Compound; Symmetry; Case; measured; Method; Mean atomic volume [Å³/atom]
Al3NPAs; P3m1, #156; at 4 GPa; -; MACE-MPA-0 (machine-learned potential); 17.1
MgRuPdIn; F-43m, #216; biaxially strained by -2.4% in the (111) plane; -; r2SCAN-L; 15.7
Cs2HfCl4Br2; I4/mmm; -; -; PET-OMAD-S (machine-learned potential); 32.1
Ba2Sn3O8; C2/m, #12; biaxially strained by +1.5% in the (001) plane; -; PBEsol+D3; 16.5
Rb2MgI4; I4/mmm; -; -; r2SCAN+D3(BJ)-ATM; 43.0
hexagonal close-packed Mg; -; -; volume = 23.79 Å³/atom (diffraction); LDA; 21.6
L12 FePd3; Pm-3m, #221; biaxially strained by +3% in the (110) plane; -; r2SCAN; 14.9
Rb2GeCl5Br; I4mm, #107; -; -; PET-OMAD-S (machine-learned potential); 27.8
Ti5Mn3Ge4; C2/m, #12; -; -; PBEsol; 14.4
VWCN; Amm2; -; -; r2SCAN+SOC; 9.5
CuAg2SnTe4; I-42m, #121; -; -; PBEsol; 29.9
Z-phase TaCrN; P4/nmm, #129; biaxially strained by +0.5% in the (100) plane; -; PBEsol; 10.9